Computed values

K3Co(CN)6 (P21/c); DFT (r2SCAN); atomic volume: 18 A^3/atom; vs experiment: volume = 18.09 Å³/atom (293 K, diffraction)
Rb3Ba2NpS6 (C2/m, No. 12); r²SCAN+rVV10; atomic volume: 32 A^3/atom
SrPd2As2 (P4/mmm, No. 123); DFT (r2SCAN); atomic volume: 20 A^3/atom
CaCoRhAs2 (I-4m2); DFT (r2SCAN); atomic volume: 17 A^3/atom